P2Te3O11 (P21/c): calculated and measured properties

Formation energy. In the lab it is -2594.4 kJ/mol, or -1.6806 eV/atom (formation enthalpy, 298 K). Calculations give -1.622 eV/atom with r2SCANh and -1.624 eV/atom with r²SCAN.

Volume. Measurements give 13.78 Å³/atom (diffraction). Calculations give 14.03 Å³/atom with r2SCANh and 14.11 Å³/atom with r²SCAN.